Calculated properties

| crystal | space group | case | method | remark | result | expt. |
|---|---|---|---|---|---|---|
| Be₃La₂As₂P₂ | Amm2 | - | PBEsol | - | electronic DOS in a window of about ±0.4 eV centered on the Fermi energy 0.220 states/eV per atom | - |
| orthorhombic PtSi | Pnma | neutral Pt vacancy, 32-atom cell, Pt-rich | PET-MAD-S 1.6 (machine-learned potential) | - | E_f 2.0 eV | - |
| PtPdSe₄ | P2₁/c | - | PBE | doubtful: it includes the strain energy of another functional's geometry | formation energy from the elements -0.3 eV/atom | - |
| BiSbSe2Te | - | I substituting for Te in a sheet, 1 in 7 | PBEsol | - | ΔE_sub -0.1 eV | - |
| In₂GaAs₂Sb | Imm2 | - | PET-MAD-S 1.6 (machine-learned potential) | - | cell volume per atom 28 Å³ per atom | - |
| WMoC | P2₁/c | - | PBE | doubtful: it includes the strain energy of another functional's geometry | formation energy from the elements -0.1 eV/atom | - |
| ZrMo₂O₈ | P-3m1 | 2D sheet, 3 layers | vdW-DF-cx | - | calculated minimum direct energy gap 3.233 eV | - |
| ordered GaSb₀.₅As₀.₅ | P4mm | 2D sheet, 1 layer | PBE+D3(BJ) | - | mean NN distance 2.635 Å; thickness excluding van der Waals radii 3.434 Å; cell parameter a 4.106 Å | - |
| Fe | - | (111) thin film, about 8 Å thick, with Ru for the outermost Fe | PBEsol | - | work function Φ 5.2 eV | - |
| TiTaAl₄ | Amm2 | (010) face, 7.7 Å film | PBE | - | electronic DOS in a window of about ±0.2 eV centered on the Fermi energy 0.489 states/eV per atom | - |
| PtPdGeSi | Pmn2₁ | (100) face, 7.1 Å film | PBE | - | work function Φ 4.5 eV | - |
| NiAl₄ | R-3m | (10-11) face, 9.8 Å film | LDA | - | electronic DOS in a window of about ±0.2 eV centered on the Fermi energy 0.455 states/eV per atom | - |
| B20 CoGe | P213 | (001) surface, 9.3 Å film | PBE | - | γ_surf 1.3 J m-2 | - |
| Li₉Bi₂Sb | Immm | (001) face, 21.0 Å film | optB88-vdW | - | electron affinity (EA) 3.5 eV | - |
| Ca₂N | R-3m | (11-20) face, 8.9 Å film | r2SCAN+rVV10 | doubtful: it includes the strain energy of another functional's geometry | γ_surf 1.1 J m-2 | - |
| Sr₂LaFeO₆ | R-3 | K on the Sr site (KSr), 1 in 6 | WC | - | calculated widest DOS gap near the Fermi level EF 0.623 eV; calculated ε(lowest unoccupied) − ε(highest occupied) 0.000 eV | - |
| Mg2Hg | Pnma | neutral Mg vacancy (site 1 of 2), 24-atom cell, Mg-rich | PBE | doubtful: it includes the strain energy of another functional's geometry | E_f 0.5 eV | - |
| CdPdO2 | Pmna | (110) surface, 3.5 Å film | r²SCAN | - | valence band maximum below the vacuum level 5.6 eV | - |
| Y₃SbP₂ | Immm | - | PBEsol | - | cell volume per atom 24 Å³ per atom | - |
| Zr₃MoN₄ | P-6m2 | - | vdW-DF-C09 | - | electronic DOS in a window of about ±0.4 eV centered on the Fermi energy 0.535 states/eV per atom | - |
| ordered W₀.₅Mo₀.₅N | P3m1 | - | r²SCAN | - | electronic DOS in a window of about ±0.4 eV centered on the Fermi energy 0.377 states/eV per atom | - |
| ordered Cs₀.₈Rb₀.₂F | C2/m | (010) face, 4.3 Å film | PET-MAD-S 1.6 (machine-learned potential) | - | γ_surf 0.3 J m-2 | - |
| Ba2TiRuO6 | P4/mmm | H substituting for O (next to 1 Ru and 1 Ti), 16.7% H | HSE06 | - | cell spin magnetic moment 0.998 Bohr magnetons; maximum atom-resolved spin moment 0.789 Bohr magnetons | - |
| rock-salt LiCl | - | - | r²SCAN | - | cell volume per atom 17 Å³ per atom | volume = 17.00 Å³/atom (diffraction) |